DFT results

crystal, space group, case, functional, remark, calculated bandgap energy [eV], experiment
indium phosphide InP, -, under biaxial strain of -3% in the (001) plane, PBEsol0, -, 1.97, unstrained InP (F-43m): band gap = 1.34 eV (298 K)
ordered Sn0.4Ge0.6Se0.6Te0.4, R3m, "uniaxial strain ∥ [010]: +2.4%, transverse dimensions constant", hybrid DFT (HSE06), "doubtful: the step to a band edge, which was taken from another method's bands, may not hold here", 0.23, -
zirconium telluride Zr2Te3, R-3, "uniaxial strain ∥ [0001]: +1.5%, transverse dimensions constant", DFT-PBE, -, 0.00, -
Ti3MoSi3Ge, Pm, -2% uniaxial strain along [100], DFT (r2SCAN), -, 0.00, -
In-Ni compound InNi3, I4/mmm, lattice fixed to that of TaNi3, DFT-PBE, -, 0.00, "unstrained InNi3 (P63/mmc): band gap = 0 eV (a metal, no gap)"
ReSe2Te2W, P-6m2, -, DFT-PBE, -, 0.00, -
15R-SiC, R3m, +1% biaxial strain in the (0001) plane, AM05, -, 1.82, "unstrained SiC (15R, R3m): band gap = 3.02 eV (0 K, indirect)"
F2In2O5Pb3, I4/mmm, -, hybrid DFT (HSE06), -, 3.08, -
Al3AsSb2, I-4m2, -, RPBE, -, 1.06, -
titanium zirconium oxide TiZr2O6, Immm, pressure: 6 GPa, DFT-PBE, -, 1.80, -
ordered GaAs0.25P0.75, P-43m, -, HSE06@PBE, -, 1.90, "GaAs0.25P0.75 (alloy, F-43m): band gap = 2.12 eV (300 K, indirect, single-crystal epitaxial film, optical measurement)"
Nb-Mo-Ru compound Nb3MoRu4, Pmmm, pressure: 20 GPa, LAK, -, 0.00, -
magnesium tin oxide MgSnO2, Pm, pressure: 2.5 GPa, HSE06@PBE, -, 1.93, -
CCaO3, Pnma, -, HSE06@PBE, -, 7.03, -
Ge, I4/mmm, -, PBE0, "doubtful: the run may have ended in a false, metastable or unconverged electronic or spin state", 0.00, -
CuBr2, C2/m, +1.6% biaxial strain in the (001) plane, PBE+D3(BJ), -, 0.00, -